Computed values

* zinc-blende gallium arsenide [F-43m], +1.5% [110] uniaxial strain: DFT-LDA volume per atom 23 A^3/atom; vs measured: unstrained GaAs (F-43m): volume = 22.59 Å³/atom (diffraction)
* NaCl-type cadmium sulfide: DFT-LDA volume per atom 19 A^3/atom; vs measured: CdS (F-43m): volume = 24.81 Å³/atom (diffraction)